Simulation summary

Q: What does RPBE give for the GdIr3B2 (11-21) surface (space group No. 191)?
A: The RPBE ΔE_ads(*H) is -0.72 eV, the RPBE adsorption energy of CH3 is 0.27 eV and the E_ads(H) − E_ads(CH3) (RPBE) is -0.99 eV.

Task: estimate the the study of adsorption in HSE06 (starting from r2SCAN+rVV10's structures) result for the CdIn4Sb4Se (11-20) surface (space group No. 160).
Answer: HSE06-calculated hydrogen adsorption energy ΔE_H 0.75 eV

Task: estimate the r2SCAN+rVV10 result for the (310) surface of Ga2GeI8 (space group C2/m).
Answer: surface energy γ 0.13 J m-2

Task: estimate the r2SCAN meta-GGA result for Zr6C2N (space group No. 164).
Answer: density 6.30 g/cm³, energy above the lowest-energy combination of other phases 39 meV/atom, E_coh 6.95 eV atom⁻¹ and electronic DOS g(EF) 0.43 per eV per atom

Q: What does r2SCAN meta-GGA give for SrLa7Cu4Sn4O24 (space group No. 6)?
A: The maximum local magnetic moment is 0.58 Bohr magnetons, the spontaneous magnetization is 0.00 T, the absolute spin polarisation at the Fermi level is 0.00 % and the energy gain of the FM state over the most stable alternative spin configuration is -40 meV per magnetic atom.

Task: estimate the r2SCAN meta-GGA result for the (111) surface of NdNiGe2 (space group Cmcm) (no spin).
Answer: work function Φ 4.03 eV

Q: What does G0W0 with spin-orbit coupling give for orthorhombic perovskite LaGaO3?
A: The theoretical bandgap is 5.86 eV.
In experiments on LaGaO3 (Pnma), the band gap is 4.4 eV.

Q: What does r2SCAN meta-GGA give for the Pd6P (012) surface (space group No. 14)?
A: The work function Φ is 4.84 eV.